compound; symmetry; case; measured; method; heat of formation [eV atom⁻¹]
Cr2F5; C2/c; -; -; r2SCAN+U; -2.89
wolframite-type ScTaO4; -; -; -; DFT (r2SCAN); -3.48
BaCoTeO6; P312; -; -; hybrid DFT (HSE06); -1.54
CsCl-type TaW; -; -; -; DFT (r2SCAN); -0.10
SnP2S6; R3; -; -; r2SCAN+rVV10; -0.37
CsAsF6; R-3; -; -; DFT (r2SCAN); -2.67
NaMnCrF6; P321; -; -; r2SCAN+U; -3.05
Ti4O3N; Pm-3m; -; -; DFT (r2SCAN); -2.40
P; C2/m; -; P (red): formation enthalpy = -4.17 kcal/mol (298 K, relative to white phosphorus); r2SCAN+D4; 0.17
SrAg8Ga4; I4/mmm; -; -; DFT (r2SCAN); -0.14
Sc5Al; Cmmm; -; -; DFT (r2SCAN); -0.14
NbAs2; C2/m; -; -; DFT (r2SCAN); -0.61
Sr5Mn5O13; P4/m; -; -; r2SCAN+U; -2.59
LaSbS3; Pna21; -; -; DFT (r2SCAN); -1.36
LiErS2; R-3m; -; -; r2SCAN+rVV10; -2.15
CeYRh4; F-43m; -; -; DFT (r2SCAN); -0.73
SiSe; Cmc21; -; -; DFT (r2SCAN); -0.34
H-LaBO3; P21/m; -; -; DFT (r2SCAN); -3.33
SrLaMnTaO6; Pc; -; -; r2SCAN+U; -3.27
Cd2Zn2TeSe3; C2; -; -; r2SCAN+rVV10; -0.70
Y2SiTe; R-3m; -; -; r2SCAN+rVV10; -1.31
MgGaAlS4; I-4; -; -; DFT (r2SCAN); -1.23
Bi2Te3-type In2Te3; -; -; In2Te3 (F-43m): formation enthalpy = -191.6 kJ/mol (298.15 K); rev-vdW-DF2; -0.24
BaHgS2; Pmc21; -; -; r2SCAN+rVV10; -1.40
ScCu3Ga2; P63/mmc; -; -; DFT (r2SCAN); -0.32
β-FeMoO4; C2/m; -; formation enthalpy = -1060 kJ/mol, or -1.831 eV/atom (298 K, Kubaschewski's thermochemical tables); r2SCAN+U; -1.84
Cs2Te2; Pbam; -; -; r2SCAN+rVV10; -1.10
ScInSe2; R-3m; -; -; r2SCAN+rVV10; -1.36
Bi4SiTe7; P-3m1; -; -; rev-vdW-DF2; -0.15
CaB2C6; Fmm2; -; -; r2SCAN+rVV10; -0.20
LaScGe; I4/mmm; no spin; -; DFT (r2SCAN); -0.80
BaCaCoN2; C2/m; -; -; DFT (r2SCAN); -0.66